DFT results

When CdCs2O6Se2 (R-3m) is measured, the volume is 18.52 Å³/atom (298 K, diffraction). rhombohedral CdCs<sub>2</sub>O<sub>6</sub>Se<sub>2</sub> in No. 166 was studied in r2SCAN meta-GGA, where its volume per atom equals 18.8 Å3/atom.